DFT results

zincblende indium monophosphide [F-43m], +1.5% equibiaxial strain in (001), other strain components zero; GLLB-SC; mean electron effective mass 0.07 m_e; vs measured: unstrained InP (F-43m): electron mass = 0.077 m_e (at Γ)
cubic VZn3 [Pm-3m], at p = 8 GPa; DFT (LDA) (remark: without LO-TO splitting); highest zone-center phonon frequency 314 cm-1
beta1-NiZn [P4/mmm]; DFT (PBEsol); phonon-limited resistivity at 300 K 3.7 μΩ cm
TiMoN [I41md]; PET-OMat-S (machine-learned potential); lowest optical phonon at the zone centre (negative if imaginary) 121.0 cm⁻¹
cubic Ru2CuAl [Fm-3m]; r2SCAN+SOC; calculated band gap 0.00 eV
LuAuGe [P63mc], at 8 GPa; DFT (PBEsol); calculated band gap 0.00 eV
Pt2CuAl [P3m1]; PET-OMat-S (machine-learned potential); elastic constant C44 38.97 GPa; Poisson's ratio (Hill average) 0.352; longitudinal speed of sound in a polycrystal 4.253 km/s; transverse speed of sound in a polycrystal 2.032 km/s; elastic Debye temperature 278.9 K
trigonal WMoCV [P3m1]; DFT (LDA); density of states within about 0.2 eV of the Fermi level 0.957 states/eV per atom; mean Fermi velocity 2.761 10⁵ m/s
wurtzite indium mononitride [P63mc], at p = 20 GPa; DFT (PBEsol); change in volume -10.74 %
B1 barium monosulfide, +1.5% equibiaxial strain in (111), other strain components zero; GLLB-SC; mean electron effective mass 0.48 m_e
BaAlSiH [P3m1]; DFT (PBEsol); volume 20.4 Å³/atom
tetragonal HfTi2N3 [I4/mmm]; PET-OMAD-S (machine-learned potential); lowest optical phonon at the zone centre (negative if imaginary) 154.4 cm⁻¹
TlSe-type thallium indium selenide; DFT (PBEsol); lowest optical phonon at the zone centre (negative if imaginary) 18.64 cm⁻¹
Heusler TiCu2In; DFT (PBEsol); density 8.211 g/cm³; mean distance to the nearest neighbour 2.670 Å; lattice constant a 6.166 Å; mean distance from the In site to its 8 nearest neighbours 2.670 Å; vs measured: a = 6.222 Å (diffraction)
wurtzite aluminium nitride, +2% equibiaxial strain in (0001), other strain components zero; DFT (PBE); calculated smallest direct gap 3.624 eV; vs measured: unstrained AlN (2H, P63mc): band gap = 6.2 eV (300 K)
trigonal TiWC [P3m1]; DFT (PBEsol); elastic constant C13 134.2 GPa; elastic constant C33 485.4 GPa; elastic constant C44 103.2 GPa; Drude plasma energy (mean over directions) 1.719 eV; Drude plasma energy (in the basal plane) 1.605 eV; Drude plasma energy (along c) 1.928 eV
wurtzite zinc monoxide [P63mc]; DFT (PBEsol); elastic constant C33 216.4 GPa; elastic constant C44 35.29 GPa; Poisson's ratio (Hill average) 0.377; longitudinal speed of sound in a polycrystal 5.903 km/s; transverse speed of sound in a polycrystal 2.624 km/s; elastic Debye temperature 387.3 K; vs measured: C33 = 210.9 GPa (zincite, single crystal, 298 K), C44 = 42.5 GPa (at room temperature, on a single crystal), Poisson's ratio = 0.357 (wurtzite, single crystal, 293 K, Hill average from single-crystal constants, ultrasonic pulse), longitudinal speed of sound = 6.4 km/s (300 K), transverse speed of sound = 2.95 km/s (zincite), Debye temperature = 400 K (wurtzite, 300 K)
rhombohedral lithium hydrogen fluoride [R-3m]; DFT (PBE); shear modulus (Hill average) 20.25 GPa; Young's modulus (Hill average) 53.11 GPa; elastic constant C11 65.00 GPa; elastic constant C12 21.11 GPa; elastic constant C13 26.13 GPa
trigonal AlBP2 [P3m1], (11-20) plane strained biaxially by +0.5%; HSE06@PBE; calculated smallest direct gap 2.063 eV
akimotoite (magnesium metasilicate); HSE06@PBE; calculated band gap 8.00 eV; vs measured: MgSiO3 (enstatite, Pbca): band gap = 8.8 eV (300 K, normal-incidence specular reflectance)
trigonal ScAlAs2 [P3m1]; PET-MAD-S 1.6 (machine-learned potential); lowest optical phonon at the zone centre (negative if imaginary) 49.80 cm⁻¹; mean lattice thermal conductivity at 300 K 5.922 W/(m K); lattice thermal conductivity across the c axis at 300 K 6.658 W/(m K); lattice thermal conductivity along the c axis at 300 K 4.449 W/(m K); mean lattice thermal conductivity at 300 K with a single isotope of each element 5.922 W/(m K)
Ni3C [P6322]; DFT (PBEsol); density of states within about 0.2 eV of the Fermi level 0.642 states/eV per atom
vacancy-ordered double perovskite cesium chlorostannate, (001) plane strained biaxially by -0.5%; DFT (r2SCAN) (remark: doubtful); hole mass (harmonic mean over directions) 1.848 m_e
NaCl-type hafnium(IV) carbide, +1% equibiaxial strain in (110), other strain components zero; DFT (PBEsol); density of states within about 0.2 eV of the Fermi level 0.146 states/eV per atom; Drude plasma energy (mean over directions) 3.539 eV; resistivity times mean free path, ρλ (mean over directions) 27.18 10⁻¹⁶ Ω m²; energy relative to the unstrained cell 4.615 meV/atom; mean in-plane stress, positive in tension 5.943 GPa